Computed values

With rev-vdW-DF2, we obtain for Ga2O3 [Pbcn] a calculated band gap of 2.45 eV. Experiment gives Ga2O3 (monoclinic beta, C2/m) a band gap of 4.56 eV (ceramic, UV-vis absorption).
Calculations on BaAg2HfSe3S [P1] with rev-vdW-DF2 yield a formation energy of -1.06 eV/atom.
With B3LYP+SOC, we obtain for ZnTl₂SiP₄ [I4̄2m, tetragonal] a bulk modulus of 63 GPa.
Calculations on Sr₂CdPbTe₄ [P2/m, monoclinic] with GW (G0W0@PBEsol) yield a calculated smallest direct gap of 1.728 eV.
Calculations on YRhNi2 [C2/m] with GGA-PBEsol yield a density of states within about 0.4 eV of the Fermi level of 1.133 states/eV per atom, a spin polarisation near the Fermi level of -18.87 %, a highest zone-centre vibration of the computed cell of 237.0 cm⁻¹ and a largest spin moment on one atom of 0.302 μB.
Calculations on chromium dioxide (CrO₂) [R3m, rhombohedral] with r2SCAN+D3(BJ) yield a volume of 9.5 Å³/atom. Experimentally, CrO2 (P42/mnm) has a volume of 9.50 Å³/atom (diffraction).
Calculations on TaNbCN [Pmm2, orthorhombic] (at the lattice parameters of TaWCN) with LDA yield a density of states within about 0.2 eV of the Fermi level of 0.466 states/eV per atom and a mean Fermi velocity of 4.152 10⁵ m/s.
Calculations on Al3NP2 [P3m1] (at 20 GPa) with optB88-vdW yield a calculated smallest direct gap of 0.285 eV.
With LDA (VWN), we obtain for AlPd₂Ga [Cmcm, orthorhombic] (at the lattice parameters of MgPd₂Ga) a calculated band gap of 0.00 eV.
Calculations on half-Heusler TiPdSn [F-43m] with PET-MAD-S 1.6 (machine-learned potential) yield a lowest optical phonon at the zone centre (negative if imaginary) of 190.5 cm⁻¹.
With r2SCAN+rVV10, we obtain for Cu2WBr6 [R-3] a volume of 25.3 Å³/atom.
With r²SCAN, we obtain for La₆TeS₁₂ [R3̄, rhombohedral] a volume of 27.3 Å³/atom.
Calculations on Ga₈NP₇ [P4̄m2, tetragonal] with GGA-PBEsol yield a formation energy of -0.36 eV/atom.
With GGA-PBEsol, we obtain for HfTiGe₂ [R3̄m, rhombohedral] a calculated band gap of 0.00 eV.
With LDA, we obtain for GeSnTeSe [Cm, monoclinic] (remark: doubtful: the gap is so narrow that the bands may be inverted) an electron effective mass of 0.16 m_e.
With r²SCAN, we obtain for Au₂HgPbTe₄ [I4̄2m, tetragonal] a lowest optical phonon at the zone centre (negative if imaginary) of 21.46 cm⁻¹.
With PET-OMAD-S (machine-learned potential), we obtain for Al₅PSb₄ [I4̄, tetragonal] a lowest optical phonon at the zone centre (negative if imaginary) of 78.93 cm⁻¹, a mean lattice thermal conductivity at 300 K of 23.03 W/(m K), a lattice thermal conductivity across the c axis at 300 K of 23.58 W/(m K), a lattice thermal conductivity along the c axis at 300 K of 21.94 W/(m K) and a mean lattice thermal conductivity at 300 K with a single isotope of each element of 23.32 W/(m K).
Calculations on molybdenum diphosphide (MoP₂) [Cmc2₁, orthorhombic] (+2% (100) biaxial strain, out-of-plane dimension fixed) with vdW-DF3-opt1 yield a calculated band gap of 0.00 eV. Measurements on unstrained MoP2 (orthorhombic Cmc21) find a band gap of 0 eV (metallic, no gap).
With GGA-PBEsol, we obtain for YScTi [I4mm] (on the lattice of YScZr) a density of states within about 0.2 eV of the Fermi level of 1.842 states/eV per atom, a mean Fermi velocity of 1.917 10⁵ m/s, a Drude plasma energy (mean over directions) of 3.023 eV, a Drude plasma energy (in the basal plane) of 3.346 eV, a Drude plasma energy (along c) of 2.243 eV and a resistivity times mean free path, ρλ (mean over directions) of 12.55 10⁻¹⁶ Ω m².
Calculations on ZnGa₂SnAs₄ [I4̄2m, tetragonal] (at the lattice parameters of CdGa₂SnAs₄) with AM05+U yield a calculated band gap of 0.00 eV.
Calculations on SrTaP₂O₈ [C2/m, monoclinic] ((001) in-plane biaxial strain of +2%) with GGA-PBEsol yield a lowest optical phonon at the zone centre (negative if imaginary) of 45.00 cm⁻¹.
Calculations on LuIn3C6N12 [R3] with PET-MAD-S 1.6 (machine-learned potential) yield a volume of 14.3 Å³/atom.
Calculations on K₄SeTe [R3̄m, rhombohedral] with r²SCAN yield a volume of 41.6 Å³/atom.
With LDA, we obtain for L12 Pd₃Sn [Pm3̄m, cubic] ((111) in-plane biaxial strain of +0.75%) a calculated band gap of 0.00 eV.
With HSE, we obtain for RbZnCdBO₃Cl₂ [R3, rhombohedral] a highest zone-centre vibration of the computed cell of 1269 cm⁻¹ and an energy of mixing from RbZn2BO3Cl2 and RbCd2BO3Cl2 in the R32 structure of -1.088 meV/atom.
With MGGAC, we obtain for MgIn₂SiO₆ [R3̄, rhombohedral] a hole mass (harmonic mean over directions) of 1.994 m_e.
With HSE, we obtain for ruthenium monosilicide (RuSi) [Pnma, orthorhombic] a volume of 13.2 Å³/atom.
With GGA-PBEsol, we obtain for Sc₂RuCu₂ [I4/mmm, tetragonal] (remark: doubtful; without LO-TO splitting) a highest zone-center phonon of 301 cm-1.
Calculations on HfPt₂Ni [P4/mmm, tetragonal] with optB88-vdW yield a density of states within about 0.2 eV of the Fermi level of 0.253 states/eV per atom and a mean Fermi velocity of 2.828 10⁵ m/s.
Calculations on TiZn₂Ga [P4/mmm, tetragonal] with HSE12s+SOC yield a lowest optical phonon at the zone centre (negative if imaginary) of 143.3 cm⁻¹.
With r2SCAN+D3(BJ), we obtain for Th₃Te₃H₃IBr₂ [Cm, monoclinic] (at the lattice parameters of Th₃Se₃H₃IBr₂) a lowest optical phonon at the zone centre (negative if imaginary) of 57.54 cm⁻¹.
With GGA-PBEsol, we obtain for SrSb₂SnO₆ [R3, rhombohedral] (remark: without LO-TO splitting) a highest zone-center phonon of 652 cm-1.